Computed values

r²SCAN shifted to the HSE06 gap + SOC gives Cs3K2NpO6 (C2/m, #12) a refractive index in the long-wavelength limit of 1.84, a high-frequency dielectric constant of 3.38, a refractive index n (λ = 589 nm) of 1.89, an optical anisotropy Δn in the long-wavelength limit of 0.030, an optical birefringence at 589 nm of 0.036 and an Abbe value of 23.
r²SCAN+rVV10 shifted to the HSE06 gap gives K2Cu2ThSe4 (C2/m, #12) a refractive index in the long-wavelength limit of 2.47, a high-frequency dielectric constant of 6.11, a refractive index n (λ = 589 nm) of 2.73, an optical anisotropy Δn in the long-wavelength limit of 0.211, an optical birefringence at 589 nm of 0.319 and a lowest photon energy with direct absorption coefficient α_dir ≥ 1 μm⁻¹ of 2.19 eV.
r²SCAN shifted to the HSE06 gap predicts that ZnAlON (Pca21, #29) has a refractive index in the long-wavelength limit of 1.96, a high-frequency dielectric constant of 3.82, a refractive index n (λ = 589 nm) of 2.00, an optical anisotropy Δn in the long-wavelength limit of 0.013, an optical birefringence at 589 nm of 0.015 and an Abbe value of 30.
r²SCAN+U shifted to the HSE06 gap predicts that Rb2MnSnO4 (I-4) has a refractive index in the long-wavelength limit of 1.79, a high-frequency dielectric constant of 3.19, a refractive index n (λ = 589 nm) of 1.86, an optical anisotropy Δn in the long-wavelength limit of 0.029, an optical birefringence at 589 nm of 0.014 and a lowest photon energy with direct absorption coefficient α_dir ≥ 1 μm⁻¹ of 2.41 eV.
r²SCAN+rVV10 shifted to the HSE06 gap predicts that C12H19N5O2 (P-1, #2) has a refractive index in the long-wavelength limit of 1.76, a high-frequency dielectric constant of 3.08, a refractive index n (λ = 589 nm) of 1.81, an optical anisotropy Δn in the long-wavelength limit of 0.318, an optical birefringence at 589 nm of 0.392 and an Abbe value of 17.
r²SCAN+rVV10 shifted to the HSE06 gap gives HfZr3S8 (R-3m) a refractive index in the long-wavelength limit of 2.80, a high-frequency dielectric constant of 7.83, a refractive index n (λ = 589 nm) of 3.24, an optical anisotropy Δn in the long-wavelength limit of 0.422, an optical birefringence at 589 nm of 0.644 and a lowest photon energy with direct absorption coefficient α_dir ≥ 1 μm⁻¹ of 2.52 eV.
r²SCAN+rVV10 shifted to the HSE06 gap predicts that C11H12N4O8Zn2 (P-1, #2) has a refractive index in the long-wavelength limit of 1.75, a high-frequency dielectric constant of 3.05, a refractive index n (λ = 589 nm) of 1.79, an optical anisotropy Δn in the long-wavelength limit of 0.332, an optical birefringence at 589 nm of 0.368 and an Abbe value of 22.
r²SCAN+U+rVV10 shifted to the HSE06 gap predicts that K3MnBr5 (I4/mcm, #140) has a refractive index in the long-wavelength limit of 1.72, a high-frequency dielectric constant of 2.97, a refractive index n (λ = 589 nm) of 1.76, an optical anisotropy Δn in the long-wavelength limit of 0.015, an optical birefringence at 589 nm of 0.017 and an Abbe value of 33.
r²SCAN+rVV10 shifted to the HSE06 gap gives RaIn2Te4 (I422) a refractive index in the long-wavelength limit of 2.70, a high-frequency dielectric constant of 7.27, a refractive index n (λ = 589 nm) of 3.08, an optical anisotropy Δn in the long-wavelength limit of 0.260, an optical birefringence at 589 nm of 0.369 and a lowest photon energy with direct absorption coefficient α_dir ≥ 1 μm⁻¹ of 2.45 eV.
r²SCAN+U shifted to the HSE06 gap gives Fr3V3O8 (P-3m1, #164) a refractive index in the long-wavelength limit of 2.01, a high-frequency dielectric constant of 4.04, a refractive index n (λ = 589 nm) of 2.08, an optical anisotropy Δn in the long-wavelength limit of 0.057, an optical birefringence at 589 nm of 0.081 and a lowest photon energy with direct absorption coefficient α_dir ≥ 1 μm⁻¹ of 3.43 eV.
r²SCAN shifted to the HSE06 gap predicts that LiPuClF4 (C2/m, #12) has a refractive index in the long-wavelength limit of 1.68, a high-frequency dielectric constant of 2.81, a refractive index n (λ = 589 nm) of 1.73, an optical anisotropy Δn in the long-wavelength limit of 0.197, an optical birefringence at 589 nm of 0.260 and an Abbe value of 12.
r²SCAN shifted to the HSE06 gap gives rhombohedral BaBiO3 a refractive index in the long-wavelength limit of 2.71, a high-frequency dielectric constant of 7.35, a refractive index n (λ = 589 nm) of 1.97, an optical anisotropy Δn in the long-wavelength limit of 0.086, an optical birefringence at 589 nm of 0.248 and a lowest photon energy with direct absorption coefficient α_dir ≥ 1 μm⁻¹ of 1.83 eV. In the lab, BaBiO3 (C2/m) shows an electronic permittivity of 7 (fit of reflectivity spectra).
r²SCAN shifted to the HSE06 gap gives AgCd2(PO4)2 (P-1, #2) a refractive index in the long-wavelength limit of 1.86, a high-frequency dielectric constant of 3.46, a refractive index n (λ = 589 nm) of 2.00, an optical anisotropy Δn in the long-wavelength limit of 0.260, an optical birefringence at 589 nm of 0.393 and a lowest photon energy with direct absorption coefficient α_dir ≥ 1 μm⁻¹ of 2.27 eV.
r²SCAN+U+rVV10 shifted to the HSE06 gap predicts that Fe2AuBr8 (C2/m, #12) has a refractive index in the long-wavelength limit of 2.34, a high-frequency dielectric constant of 5.50, a refractive index n (λ = 589 nm) of 2.67, an optical anisotropy Δn in the long-wavelength limit of 0.337, an optical birefringence at 589 nm of 0.762 and a lowest photon energy with direct absorption coefficient α_dir ≥ 1 μm⁻¹ of 1.18 eV.
r²SCAN+rVV10 shifted to the HSE06 gap gives RbLiSm2S4 (Cmcm, #63) a refractive index in the long-wavelength limit of 2.25, a high-frequency dielectric constant of 5.05, a refractive index n (λ = 589 nm) of 2.37, an optical anisotropy Δn in the long-wavelength limit of 0.051, an optical birefringence at 589 nm of 0.069 and a lowest photon energy with direct absorption coefficient α_dir ≥ 1 μm⁻¹ of 3.10 eV.
r²SCAN shifted to the HSE06 gap gives double perovskite Nd2MgIrO6 a refractive index in the long-wavelength limit of 2.45, a high-frequency dielectric constant of 6.02, a refractive index n (λ = 589 nm) of 1.06, an optical anisotropy Δn in the long-wavelength limit of 0.242, an optical birefringence at 589 nm of 0.343 and a lowest photon energy with direct absorption coefficient α_dir ≥ 1 μm⁻¹ of 1.53 eV.
r²SCAN+U shifted to the HSE06 gap predicts that AgMnO2 (Cmcm) has a refractive index in the long-wavelength limit of 2.40, a high-frequency dielectric constant of 5.76, a refractive index n (λ = 589 nm) of 2.55, an optical anisotropy Δn in the long-wavelength limit of 0.271, an optical birefringence at 589 nm of 0.339 and a lowest photon energy with direct absorption coefficient α_dir ≥ 1 μm⁻¹ of 2.69 eV.
r²SCAN shifted to the HSE06 gap predicts that Cs2As2OF10 (P21/m, #11) has a refractive index in the long-wavelength limit of 1.45, a high-frequency dielectric constant of 2.09, a refractive index n (λ = 589 nm) of 1.45, an optical anisotropy Δn in the long-wavelength limit of 0.014, an optical birefringence at 589 nm of 0.015 and an Abbe value of 89.
r²SCAN+rVV10 shifted to the HSE06 gap gives AgSb2F12 (P-1, #2) a refractive index in the long-wavelength limit of 1.54, a high-frequency dielectric constant of 2.36, a refractive index n (λ = 589 nm) of 1.56, an optical anisotropy Δn in the long-wavelength limit of 0.085, an optical birefringence at 589 nm of 0.104 and an Abbe value of 28.
r²SCAN+rVV10 shifted to the HSE06 gap gives KLiRuBr6 (P312, #149) a refractive index in the long-wavelength limit of 2.10, a high-frequency dielectric constant of 4.42, a refractive index n (λ = 589 nm) of 2.30, an optical anisotropy Δn in the long-wavelength limit of 0.067, an optical birefringence at 589 nm of 0.472 and a lowest photon energy with direct absorption coefficient α_dir ≥ 1 μm⁻¹ of 1.58 eV.
r²SCAN+rVV10 shifted to the HSE06 gap gives Li3Pm3ZrSe8 (R-3m) a refractive index in the long-wavelength limit of 2.62, a high-frequency dielectric constant of 6.85, a refractive index n (λ = 589 nm) of 2.94, an optical anisotropy Δn in the long-wavelength limit of 0.172, an optical birefringence at 589 nm of 0.287 and a lowest photon energy with direct absorption coefficient α_dir ≥ 1 μm⁻¹ of 2.31 eV.
r²SCAN shifted to the HSE06 gap gives NaLi2AcAs2 (P-3m1, #164) a refractive index in the long-wavelength limit of 2.98, a high-frequency dielectric constant of 8.89, a refractive index n (λ = 589 nm) of 3.78, an optical anisotropy Δn in the long-wavelength limit of 0.003, an optical birefringence at 589 nm of 0.216 and a lowest photon energy with direct absorption coefficient α_dir ≥ 1 μm⁻¹ of 1.76 eV.
r²SCAN+U shifted to the HSE06 gap gives CrVF5 (C2/c, #15) a refractive index in the long-wavelength limit of 1.59, a high-frequency dielectric constant of 2.54, a refractive index n (λ = 589 nm) of 1.68, an optical anisotropy Δn in the long-wavelength limit of 0.141, an optical birefringence at 589 nm of 0.243 and a lowest photon energy with direct absorption coefficient α_dir ≥ 1 μm⁻¹ of 2.28 eV.
r²SCAN+U shifted to the HSE06 gap predicts that SnV3O8 (Cm, #8) has a refractive index in the long-wavelength limit of 2.55, a high-frequency dielectric constant of 6.52, a refractive index n (λ = 589 nm) of 2.40, an optical anisotropy Δn in the long-wavelength limit of 0.319, an optical birefringence at 589 nm of 0.651 and a lowest photon energy with direct absorption coefficient α_dir ≥ 1 μm⁻¹ of 1.34 eV.
r²SCAN+rVV10 shifted to the HSE06 gap gives C10H9NO2Se (P-1) a refractive index in the long-wavelength limit of 1.88, a high-frequency dielectric constant of 3.52, a refractive index n (λ = 589 nm) of 1.95, an optical anisotropy Δn in the long-wavelength limit of 0.484, an optical birefringence at 589 nm of 0.566 and an Abbe value of 15.
r²SCAN+U shifted to the HSE06 gap predicts that Fe5V(PO4)6 (P1, #1) has a refractive index in the long-wavelength limit of 1.92, a high-frequency dielectric constant of 3.70, a refractive index n (λ = 589 nm) of 2.03, an optical anisotropy Δn in the long-wavelength limit of 0.034, an optical birefringence at 589 nm of 0.069 and a lowest photon energy with direct absorption coefficient α_dir ≥ 1 μm⁻¹ of 1.39 eV.
r²SCAN+rVV10 shifted to the HSE06 gap predicts that RbSnS3 (P-1, #2) has a refractive index in the long-wavelength limit of 2.23, a high-frequency dielectric constant of 4.99, a refractive index n (λ = 589 nm) of 2.37, an optical anisotropy Δn in the long-wavelength limit of 0.293, an optical birefringence at 589 nm of 0.386 and a lowest photon energy with direct absorption coefficient α_dir ≥ 1 μm⁻¹ of 2.77 eV.
r²SCAN shifted to the HSE06 gap predicts that Ba8In6O17 (C2/m, #12) has a refractive index in the long-wavelength limit of 2.01, a high-frequency dielectric constant of 4.03, a refractive index n (λ = 589 nm) of 2.14, an optical anisotropy Δn in the long-wavelength limit of 0.101, an optical birefringence at 589 nm of 0.162 and a lowest photon energy with direct absorption coefficient α_dir ≥ 1 μm⁻¹ of 2.24 eV.
r²SCAN+U shifted to the HSE06 gap predicts that marsturite (NaCaMn3Si5O14(OH)) has a refractive index in the long-wavelength limit of 1.68, a high-frequency dielectric constant of 2.82, a refractive index n (λ = 589 nm) of 1.69, an optical anisotropy Δn in the long-wavelength limit of 0.018, an optical birefringence at 589 nm of 0.019 and an Abbe value of 62. Measurements on it find a refractive index of 1.686 (marsturite, at 589 nm, least principal value).
r²SCAN shifted to the HSE06 gap predicts that La4Rh4O11 (Pm, #6) has a refractive index in the long-wavelength limit of 5.00, a high-frequency dielectric constant of 25.0, a refractive index n (λ = 589 nm) of 2.94, an optical anisotropy Δn in the long-wavelength limit of 4.377, an optical birefringence at 589 nm of 1.086 and a lowest photon energy with direct absorption coefficient α_dir ≥ 1 μm⁻¹ of 0.52 eV.
r²SCAN shifted to the HSE06 gap + SOC gives BiGaO3 (R3c) a refractive index in the long-wavelength limit of 2.35, a high-frequency dielectric constant of 5.50, a refractive index n (λ = 589 nm) of 2.44, an optical anisotropy Δn in the long-wavelength limit of 0.063, an optical birefringence at 589 nm of 0.082 and an Abbe value of 19.
r²SCAN shifted to the HSE06 gap gives Rb2KIrF6 (Fm-3m, #225) a refractive index in the long-wavelength limit of 1.50, a high-frequency dielectric constant of 2.26, a refractive index n (λ = 589 nm) of 1.51, an Abbe value of 80, a lowest photon energy with direct absorption coefficient α_dir ≥ 1 μm⁻¹ of 8.31 eV and a computed onset–gap separation (E_onset − E_gap) of 3.59 eV.